First-principles data

Compound  Symmetry  Case  Method  Remark  Result  measured
GeHfO8Si2  I-4m2  on the lattice of HfSnSi2O8  DFT (PBE)  -  directional harmonic mean hole mass ⟨1/mh*⟩⁻¹ 2.590 mₑ  -
8H-ZnS  P63mc  -  DFT (LDA)  -  directional harmonic mean hole mass ⟨1/mh*⟩⁻¹ 0.375 mₑ  ZnS (wurtzite, P63mc): hole mass = 0.6 m_e
PdNi  Pmmn  spins ferromagnetic  revPBE  -  net spin moment 0.54 Bohr magnetons per atom  -
ordered MoS1.75Se0.25  Pm  -  GFN1-xTB (tight binding)  doubtful: it relaxed to a cell whose proportions differ from the given one's by over 8%  mean atomic volume 18.2 Å3/atom  -
C2TaW  C2/m  -  DFT (r2SCAN)  -  lattice parameter along the a axis 10.37 Å; lattice parameter b 3.119 Å; unit-cell parameter c 8.840 Å; ρ 14.92 g/cm^3; mean distance to the closest neighbouring atom 2.166 Å; conventional unit cell angle β 114.8 °  -
BaO3Ti  Amm2  -  rev-vdW-DF2  -  mean atomic volume 13.3 Å3/atom  volume = 12.87 Å³/atom (diffraction)
HfI2P2Sn  Pm  -2% biaxial strain in the (100) plane  PBE+D3(BJ)  -  longest P–neighbour distance in the first coordination sphere 2.622 Å; relative change in the (100) interplanar spacing 1.675 %  -
ordered Mg0.2Zn0.8S  R3m  +3% biaxial strain in the (0001) plane  PET-OMat-S (machine-learned potential)  -  E_strained − E_unstrained 14.79 meV per atom; half-trace of the in-plane stress tensor (compression negative) 3.626 GPa  -
RuRh  R-3m  -2.25% biaxial strain in the (11-20) plane, other dimensions held  DFT (r2SCAN)  -  computed band-gap energy 0.00 eV  -
ordered ZnS0.5Se0.5  P-4m2  +2% biaxial strain in the (001) plane  CHGNet 0.3.0 (machine-learned potential)  -  E_strained − E_unstrained 2.238 meV per atom; half-trace of the in-plane stress tensor (compression negative) 0.913 GPa  -
AuCl2Li  Amm2  -  DFT (PBE)  -  electronic density of states near the Fermi level (within about 0.2 eV) 0.154 states/eV per atom; average electron speed at the Fermi level 5.299 10⁵ m/s  -
SnGeO4  Cmmm  +1% biaxial strain in the (001) plane  DFT (PBE)  -  mean atomic volume 11.3 Å3/atom  -
SnCSi  Cm  -  DFT (PBE)  -  mean atomic volume 17.0 Å3/atom  -
Mg2ZnO3  P-6m2  -  DFT (r2SCAN)  -  ρ 4.041 g/cm^3; mean distance to the closest neighbouring atom 2.007 Å; lattice parameter along the a axis 3.475 Å; unit-cell parameter c 12.73 Å  -
GeO6Si2  C222  at 5 GPa  GLLB-SC  doubtful  directional harmonic mean hole mass ⟨1/mh*⟩⁻¹ 3.246 mₑ  -
Cu6GeZn  P-6m2  -  MS2  doubtful: it includes the strain energy of another functional's geometry  formation energy from the elements -0.06 eV/atom  -
ordered Mg2Ge0.5Si0.5O4  P3m1  -  DFT (PBEsol)  -  CBM effective mass 0.41 mₑ  -
EuPbS2  R-3m  -  DFT (PBEsol)  -  net spin moment 1.75 Bohr magnetons per atom  -
CsCl-type RbI  Pm-3m  -  GW (G₀W₀@PBE)  -  computed direct band gap 5.840 eV  RbI (rocksalt, Fm-3m): band gap = 6.1 eV
F6KRbRh  F-43m  -  SevenNet-l3i5 (machine-learned potential)  -  Hill-averaged shear modulus GH 6.81 GPa; Young's modulus (Voigt–Reuss–Hill average) 17.52 GPa; second-order elastic constant C11 21.22 GPa; second-order elastic constant C12 9.77 GPa; second-order elastic constant C44 7.66 GPa  -
Sc2Se4Sn  -  sheet  DFT (PBEsol)  doubtful  IP 5.41 eV  -
MgSnS2  P4/nmm  at 4 GPa  GLLB-SC  -  CBM effective mass 0.85 mₑ  -
Rh3Ru7  P-6m2  -  SevenNet-0 (machine-learned potential)  -  formation energy from the elements 0.05 eV/atom  -
ordered Hf0.25Zr0.75O2  P-42m  +2% biaxial strain in the (001) plane  DFT (PBEsol)  -  mean atomic volume 11.4 Å3/atom  -